| compound | symmetry | system | method | remark | result | expt. |
|---|---|---|---|---|---|---|
| Sr$_{2}$Sc$_{2}$O$_{5}$ | P4/mmm, #123 | hole-type charge carriers | HSE06 with spin–orbit coupling | - | maximum S²σ/τ at 300 K 7.5 ×10¹⁰ W/(m K² s); maximum S²σ/τ at 600 K 17 ×10¹⁰ W/(m K² s); maximum S²σ/τ at 900 K 34 ×10¹⁰ W/(m K² s) | - |
| CuAl$_{3}$P$_{2}$Se$_{2}$ | P$\bar{4}$m2, #115 | conduction electrons | HSE06 with spin–orbit coupling | - | maximum PF/τ at 300 K with a Seebeck coefficient of at least 100 μV/K in magnitude 6.5 ×10¹⁰ W/(m K² s) | - |
| KAmSe$_{4}$ | P4/nbm, #125 | - | r²SCAN+rVV10 | - | K RMS displacement per axis at 0 K 0.065 angstrom; Am RMS displacement per axis at 0 K 0.033 angstrom; Se RMS displacement per axis at 0 K 0.045 angstrom | - |
| Zn$_{2}$OF$_{2}$ | Ibam, #72 | - | r2SCAN | has imaginary modes | maximum imaginary frequency in the phonon spectrum (given as negative) -43 cm-1; highest phonon frequency ω$_{max}$ 695 cm-1 | - |
| Cd$_{2}$SeS | P$\bar{4}$m2, #115 | - | r²SCAN and r²SCAN+rVV10 | signs depend on the cell's orientation | Pockels tensor component r$_{51}$ -3.45 pm/V; Pockels tensor component r$_{13}$ -3.43 pm/V | - |
| MgGeSe$_{2}$ | P$\bar{3}$m1, #164 | - | HSE06 with spin–orbit coupling | - | Seebeck coefficient at zero doping and 900 K with 1/τ(E) ∝ DOS(E) -694 μV K⁻¹ | - |
| Ag6CrSiO8 | #141 | p-type carriers | r²SCAN with spin–orbit coupling | The undoped crystal's own electrons and holes change the coefficient by 10 μV/K or more up to 10²⁰ per cm³ at 300 K, up to 10²⁰ at 600 K and up to 10²¹ at 900 K, and the second set's often at heavier doping and lower temperature too. Those values, of which some even have their sign reversed, hang on the gap, and on giving electrons and holes the same relaxation time. r2SCAN can close a real gap. HSE06 gives these bands a gap of 0.68 eV | Seebeck coefficient α for a doping density of 1e+18/cm³ at 900 K -64 μV K⁻¹; Seebeck coefficient α for a doping density of 1e+19/cm³ at 900 K -63 μV K⁻¹; Seebeck coefficient α for a doping density of 1e+20/cm³ at 900 K -43 μV K⁻¹; Seebeck coefficient α for a doping density of 1e+21/cm³ at 900 K 47 μV K⁻¹ | - |
| SrRuO$_{3}$ | Pnma, #62 | - | r2SCAN | - | Ru local moment 1.13 μB | ordered moment = 1.4 μB (for Ru, neutron powder diffraction) |